Calculated properties

GGA-PBEsol run on SrIn2Pb2 (I4/mmm), wavelength: 300, thickness: 10 finished: chroma C* = 4, share of sunlight that a flat surface absorbs = 34 %, transmittance of daylight through a film 10 nm thick = 16 %, width of the hyperbolic range of photon energy = 0.00 eV, contrast of the reflectance between polarisations at 300 nm = 5 points
r²SCAN run on cadmium pyroniobate (Ima2) finished: volume = 12.8 Å³/atom; vs observed: Cd2Nb2O7 (Fd-3m): volume 12.67 Å³/atom (diffraction)
r²SCAN run on As1 Li1 O7 P2 (P2₁) finished: volume = 13.4 Å³/atom
isotropic Eliashberg theory in r²SCAN run on Au2 Ra3 (P4/mbm) finished: superconducting temperature by isotropic Eliashberg theory in r2SCAN = 0.0 K
a fit to the RPA's screening (on r²SCAN's bands) run on BaBr2 (P-6) finished: inverse range of the screening = 1.23 Å⁻¹
PBEsol with the coupling to phonons run on Rh2 Ru1 Ta1 (P4/mmm) finished: Sommerfeld coefficient γ = 12.33 mJ/(mol K²)
HSE run on Se7 Zn2 (C2) finished: calculated band gap = 1.56 eV
HSE run on NaMgAs (P4/nmm) finished: calculated least direct gap = 1.76 eV, density = 2.95 g/cm³, energy above competing phases = -95 meV/atom